First-principles data

## orthorhombic Cu$_2$RbS$_4$V (Ama2, orthorhombic)
HSE06 results
lattice constant a: 7.530 angstrom
length of lattice vector b: 18.60 angstrom
cell length c: 5.444 angstrom
mass density: 3.412 g cm⁻³
mean nearest-neighbour (NN) spacing: 2.355 angstrom
average distance from Rb to its 19 nearest neighbors: 3.948 angstrom
lab value: a = 7.382, b = 18.187, c = 5.413 Å (293 K, diffraction, on the paper's own axes)